DFT results

We ran PBE on GaInAsSb (R3m, No. 160) and found that its D_calc is 5.285 g/cm^3, its average distance from each atom to its closest neighbor is 2.651 Å, its a is 4.381 Å, its lattice parameter c is 21.62 Å and its average of the 4 shortest interatomic distances from the Ga site is 2.642 Å.
We ran rev-vdW-DF2 on PbSe (P63/mmc, No. 194) and found that its D_calc is 7.997 g/cm^3, its average distance from each atom to its closest neighbor is 3.103 Å, its a is 4.254 Å, its lattice parameter c is 7.582 Å and its minimum nearest-neighbour distance for Pb is 3.103 Å. Measurements on PbSe (rock salt, Fm-3m) find a density of 8.26 g/cm³.
When Ag2HgGeS4 (I-4) is calculated with PBEsol, the D_calc is 5.673 g/cm^3, the average distance from each atom to its closest neighbor is 2.353 Å, the a is 5.709 Å, the lattice parameter c is 11.08 Å and the average of the 4 shortest interatomic distances from the Hg site is 2.549 Å. Experimentally, Ag2HgGeS4 (orthorhombic) has a density of 5.629 g/cm³ (calculated from X-ray cell).
We ran PBEsol on chalcopyrite BeSiAs2 (I-42d, No. 122) and found that its D_calc is 4.122 g/cm^3, its average distance from each atom to its closest neighbor is 2.275 Å, its a is 5.322 Å, its lattice parameter c is 10.63 Å and its average of the 4 shortest interatomic distances from the Be site is 2.244 Å.
When ZrGe3O8 (Cm) is calculated with PBE, the D_calc is 4.956 g/cm^3, the average distance from each atom to its closest neighbor is 1.852 Å, the a is 12.21 Å, the unit-cell parameter b is 3.792 Å, the lattice parameter c is 6.579 Å and the lattice angle β of the conventional cell is 105.9 deg.
When NbTaLu2O8 (C2, No. 5) is calculated with PBE, the D_calc is 8.691 g/cm^3, the average distance from each atom to its closest neighbor is 1.960 Å, the a is 6.976 Å, the unit-cell parameter b is 10.88 Å, the lattice parameter c is 5.057 Å and the lattice angle β of the conventional cell is 131.5 deg.
We ran PBEsol on MoHfN2 (P-6m2, No. 187) and found that its D_calc is 10.16 g/cm^3, its average distance from each atom to its closest neighbor is 2.084 Å, its a is 3.610 Å, its lattice parameter c is 4.379 Å and its average of the 4 shortest interatomic distances from the Mo site is 2.110 Å.
We ran PBE on AlSc2BN4 (Cm, No. 8) and found that its D_calc is 3.344 g/cm^3, its average distance from each atom to its closest neighbor is 1.766 Å, its a is 10.83 Å, its unit-cell parameter b is 3.264 Å, its lattice parameter c is 6.044 Å and its lattice angle β of the conventional cell is 121.3 deg.
When ScInO3 (R-3c, No. 167) is calculated with PBE, the D_calc is 5.416 g/cm^3, the average distance from each atom to its closest neighbor is 2.075 Å, the a is 5.560 Å, the lattice parameter c is 14.27 Å and the average of the 6 shortest interatomic distances from the Sc site is 2.123 Å.
When GaCuCl4 (P2/m, No. 10) is calculated with r2SCAN+D3(BJ), the D_calc is 3.671 g/cm^3, the average distance from each atom to its closest neighbor is 2.378 Å, the a is 5.724 Å, the unit-cell parameter b is 3.525 Å, the lattice parameter c is 6.165 Å and the lattice angle β of the conventional cell is 90.02 deg.
We ran PBE on Nb4Cr2C3 (P-3m1, No. 164) and found that its D_calc is 7.378 g/cm^3, its average distance from each atom to its closest neighbor is 2.103 Å, its a is 3.062 Å, its lattice parameter c is 14.18 Å and its average of the 3 shortest interatomic distances from the Cr site is 2.011 Å.
We ran r²SCAN on Zn5Mg3Se8 (Pm, No. 6) and found that its D_calc is 4.454 g/cm^3, its average distance from each atom to its closest neighbor is 2.476 Å, its a is 9.722 Å, its unit-cell parameter b is 4.074 Å, its lattice parameter c is 9.727 Å and its lattice angle β of the conventional cell is 93.25 deg.
We ran PBE on NbTa2C3 (P-6, No. 174) and found that its D_calc is 11.10 g/cm^3, its average distance from each atom to its closest neighbor is 2.170 Å, its a is 5.302 Å, its lattice parameter c is 3.016 Å and its average of the 5 shortest interatomic distances from the C site is 2.195 Å.
When Pb2NbSnO6 (P4/mmm) is calculated with PBE, the D_calc is 8.491 g/cm^3, the average distance from each atom to its closest neighbor is 2.207 Å, the a is 4.135 Å, the lattice parameter c is 8.260 Å and the average of the 6 shortest interatomic distances from the Sn site is 2.096 Å.
When NiYSb (F-43m, No. 216) is calculated with LDA, the D_calc is 7.436 g/cm^3, the average distance from each atom to its closest neighbor is 2.693 Å, the a is 6.220 Å and the average of the 4 shortest interatomic distances from the Y site is 2.693 Å. In the lab, it shows a = 6.312 Å (diffraction).
We ran PBE on CsCl-type SiRu and found that its D_calc is 8.475 g/cm^3, its average distance from each atom to its closest neighbor is 2.543 Å, its a is 2.936 Å and its average of the 8 shortest interatomic distances from the Si site is 2.543 Å. Experimentally, SiRu (Pm-3m) has a density of 8.5 g/cm³ (β, B2) and a = 2.913 Å (powder).